cubic Kr (Fm-3m); HSE06+D3; volume per atom 54.5 Å³/atom
orthorhombic Ir₃SiO₈ (Immm), on the lattice of Ir3RuO8; r2SCAN+rVV10; density of states within about 0.4 eV of the Fermi energy 0.419 states/eV per atom
Mg5Pd3 (Cmmm); LDA; density of states within about 0.2 eV of the Fermi energy 0.365 states/eV per atom
orthorhombic Zr₃Co₃Zn₂Hg (Amm2), -1.5% biaxial strain in the (001) plane; HISS; density of states within about 0.4 eV of the Fermi energy 0.350 states/eV per atom; spin polarization near the Fermi level 18.57 %; maximum spin magnetic moment on a single atom 1.828 μ_B
V3PtB4 (Pmmm), +1.5% biaxial strain in the (001) plane; PBEsol; calculated band gap 0.00 eV
cubic TaRuPd₄ (F-43m), on the lattice of TaRuNi4; PBEsol; νH 0.345; polycrystalline longitudinal sound velocity 7.798 km s⁻¹; transverse sound velocity vt of the polycrystalline aggregate 3.792 km s⁻¹; Debye temperature from elastic constants 557.0 K
cubic TaCu₃ (Fm-3m); PET-OMAD-S (machine-learned potential); Hill-averaged shear modulus GH 35.21 GPa; Hill-averaged Young's modulus 99.02 GPa; elastic constant C11 183.8 GPa; elastic constant C12 172.0 GPa; elastic constant C44 91.06 GPa; νH 0.406
orthorhombic Zr₂CoNi (Amm2), -2% uniaxial strain along [001]; PBEsol; volume per atom 15.9 Å³/atom
tetragonal K₃SeO₄F (I4/mcm); WC; calculated band gap 4.14 eV
monoclinic Pd₈Sn₃ (C2/m), +3% uniaxial strain along [100]; r2SCAN; maximum first-shell Pd–neighbour separation r_max 2.947 Å; mean transverse normal strain -1.290 %
tetragonal CoAl₂ (I4/mmm); PBEsol+DMFT; largest long-lived d-shell local moment in the paramagnetic state 0.253 μ_B; largest instantaneous d-shell moment m_inst 1.331 μ_B; mass enhancement factor 1.466
B-Ta₂O₅; r2SCAN0; calculated direct band gap 5.937 eV; vs observed: Ta2O5 (Amm2): band gap 4.0 eV (powder, diffuse reflectance)
cubic SrTiO₃ (Pm-3m); optB88-vdW; calculated band gap 1.79 eV; vs observed: band gap 3.2 eV (bulk)
tetragonal RbNa₂MnO₄ (I-4); PET-OMat-S (machine-learned potential); elastic constant C44 9.53 GPa; νH 0.377; polycrystalline longitudinal sound velocity 4.255 km s⁻¹; transverse sound velocity vt of the polycrystalline aggregate 1.891 km s⁻¹; Debye temperature from elastic constants 244.4 K
triclinic C₈H₅BrN₄ (P-1), at 3 GPa; rVV10; volume per atom 9.8 Å³/atom
orthorhombic Pd₆CoAl₂ (Fmmm), +2% biaxial strain in the (001) plane, other dimensions held; PBEsol; density of states within about 0.2 eV of the Fermi energy 0.831 states/eV per atom; spin polarization near the Fermi level -59.85 %; maximum spin magnetic moment on a single atom 1.799 μ_B; mean in-plane normal stress in the tension-positive convention 7.055 GPa
orthorhombic Pb₂MgZnS₄ (Pmm2); HSEsol; calculated band gap 1.24 eV
hexagonal In₂TeSe (P-6m2), P-6m2 order with 0% unlike pairs; r2SCAN+D3(BJ); hole effective mass mh* harmonically averaged over directions 0.182 mₑ; energy measured from that of the P-6m2 ordering with an unlike-pair fraction of 33% -0.209 meV atom⁻¹
ZrTiVN4 (Cmc21); HISS; calculated band gap 0.00 eV
orthorhombic Nb₃W₆Ta₂Mo (Immm); r2SCAN; maximum first-shell Nb–neighbour separation r_max 3.239 Å
rhombohedral CdMg₃S₃Te (R3m); HSEsol; calculated direct band gap 2.454 eV
triclinic Cs₂AlGaC₄O₁₂ (P-1), -1% uniaxial strain along [100]; r2SCAN; median optical transition energy 13.19 eV; strain energy Es 0.625 meV atom⁻¹; applied uniaxial stress (σ > 0 for tension) -1.301 GPa
monoclinic BaHfSb₂O₈ (C2/m), on the lattice of BaHfAs2O8; LDA; conduction-band effective mass 0.46 mₑ
triclinic C₁₀H₇N₃ (P-1), +2.4% biaxial strain in the (010) plane, other dimensions held; r2SCAN+D3(BJ) (remark: doubtful); conduction-band effective mass 7.75 mₑ